{"compound": "Cs₆OSe₂", "space_group": "P3̄m1", "system": "at 0.5 GPa", "method": "hybrid DFT (HSE06)", "calculated Eg (direct) [eV]": 2.968, "median energy of optical transitions [eV]": 6.635}
{"compound": "Cd5S4Se", "space_group": "R3m", "system": "-1% biaxial strain in the (0001) plane", "method": "DFT-PBEsol", "calculated Eg (direct) [eV]": 0.623}
{"compound": "Y₂S₂Te", "space_group": "I4/mmm", "method": "hybrid DFT (HSE06)", "calculated Eg (direct) [eV]": 1.745, "median energy of optical transitions [eV]": 4.623}
{"compound": "Pb₂GeS₃", "space_group": "Amm2", "method": "hybrid DFT (HSE06)", "calculated Eg (direct) [eV]": 1.437}
{"compound": "Pb₂GeO₄", "space_group": "Pnma", "method": "hybrid DFT (HSE06)", "calculated Eg (direct) [eV]": 4.076}
{"compound": "chalcopyrite AgGaTe₂", "system": "-0.5% uniaxial strain along [110]", "experiment": "unstrained AgGaTe2 (chalcopyrite, I-42d): band gap 1.31 eV (300 K, direct)", "method": "hybrid DFT (HSE06)", "calculated Eg (direct) [eV]": 1.194, "harmonic mean of the directional hole effective masses [m₀]": 0.212, "strain energy Es [meV/atom]": 0.128, "applied uniaxial stress (σ > 0 for tension) [GPa]": -0.251}
{"compound": "La₂S₂Te", "space_group": "Immm", "method": "hybrid DFT (HSE06)", "calculated Eg (direct) [eV]": 3.020}
{"compound": "PbMg₂Cl₆", "space_group": "P3̄1m", "method": "DFT-PBEsol", "calculated Eg (direct) [eV]": 4.132}
{"compound": "PbHg3S2Se2", "space_group": "Fmm2", "method": "M08-HX", "calculated Eg (direct) [eV]": 3.839}
{"compound": "Cs₂BaZn₂S₄", "space_group": "C2/m", "method": "PBEsol+U", "calculated Eg (direct) [eV]": 2.218}
{"compound": "Al2TeO6", "space_group": "P-31m", "system": "-3% biaxial strain in the (11-20) plane", "method": "DFT (r2SCAN)", "calculated Eg (direct) [eV]": 2.913}
{"compound": "CaPAsO₆", "space_group": "P312", "system": "on the lattice of CaSbAsO6", "method": "revTPSS", "calculated Eg (direct) [eV]": 2.535}
{"compound": "Al₂Sn₂O₇", "space_group": "C2/c", "system": "on the lattice of Al2Ge2O7", "method": "hybrid DFT (HSE06)", "calculated Eg (direct) [eV]": 3.900}
{"compound": "pyrochlore La₂Zr₂O₇", "system": "+1.2% biaxial strain in the (111) plane", "method": "DFT (r2SCAN)", "calculated Eg (direct) [eV]": 4.529}
{"compound": "ZrMo2O8", "space_group": "P-3m1", "method": "DD-RSH-CAM", "calculated Eg (direct) [eV]": 6.287}
{"compound": "YAlTa₂O₈", "space_group": "P2", "method": "DFT (r2SCAN)", "calculated Eg (direct) [eV]": 4.385}
{"compound": "InSc3N4", "space_group": "R3m", "system": "+3.6% biaxial strain in the (0001) plane, other dimensions held", "method": "evGW0@r2SCAN", "calculated Eg (direct) [eV]": 2.333}
{"compound": "KPH", "space_group": "P1", "system": "+3% uniaxial strain along [100]", "method": "hybrid DFT (HSE06)", "calculated Eg (direct) [eV]": 2.953, "harmonic mean of the directional hole effective masses [m₀]": 2.114}
{"compound": "Bi₂TaNbO₈", "space_group": "P2/c", "method": "LC-ωPBE", "calculated Eg (direct) [eV]": 9.575}
{"compound": "PbMgS₂", "space_group": "Pmmn", "method": "TASK", "calculated Eg (direct) [eV]": 2.820}
{"compound": "BaTeWO6", "space_group": "P3", "method": "hybrid DFT (HSE06)", "calculated Eg (direct) [eV]": 4.435}
{"compound": "Mg₅S₂SeTe₂", "space_group": "Cm", "method": "TASK", "calculated Eg (direct) [eV]": 3.916}
{"compound": "Rb₂MgH₄", "space_group": "I4/mmm", "system": "on the lattice of Cs2MgH4", "method": "hybrid DFT (HSE06)", "calculated Eg (direct) [eV]": 4.314, "arithmetic mean of the Voigt and Reuss shear moduli [GPa]": 8.49, "isotropic Young's modulus in the Voigt–Reuss–Hill (VRH) scheme [GPa]": 17.29, "C11 [GPa]": 29.08, "C12 [GPa]": 5.64, "C13 [GPa]": 2.24}
{"compound": "ScIn₂Al₂N₅", "space_group": "R3m", "system": "on the lattice of ScIn2Ga2N5", "method": "DFT (r2SCAN)", "calculated Eg (direct) [eV]": 1.131}
{"compound": "CsKCa₂Bi₂", "space_group": "P4mm", "method": "hybrid DFT (HSE06)", "calculated Eg (direct) [eV]": 1.537, "median energy of optical transitions [eV]": 3.747}
{"compound": "C4H4N8O2", "space_group": "P21/c", "system": "at 1.5 GPa", "method": "HSE06+D3(BJ)", "calculated Eg (direct) [eV]": 3.548}
{"compound": "YTaO4", "space_group": "P-4m2", "system": "at 10 GPa", "experiment": "YTaO4 (C2/c) at ambient pressure: optical gap 5.0 eV (single crystal, absorption edge from Tauc plots of polarized transmittance)", "method": "DFT-PBEsol", "calculated Eg (direct) [eV]": 2.732}
{"compound": "Al₂Se₅", "space_group": "C2/m", "method": "r2SCAN+rVV10", "calculated Eg (direct) [eV]": 1.750}
{"compound": "Ga₄Al₃NAs₆", "space_group": "R3m", "method": "TASK", "calculated Eg (direct) [eV]": 0.936}
{"compound": "MgCd₃Hf₄N₈", "space_group": "C2", "method": "RS-DDH", "calculated Eg (direct) [eV]": 3.097}
{"compound": "HfPtSe2Te2", "space_group": "P3m1", "method": "r2SCAN+D3(BJ)", "remark": "doubtful: the gap is so narrow that the bands may be crossed or inverted", "calculated Eg (direct) [eV]": 0.907}
{"compound": "Sr₃In₂O₅Se", "space_group": "P4/mmm", "method": "SCAN0", "calculated Eg (direct) [eV]": 3.008}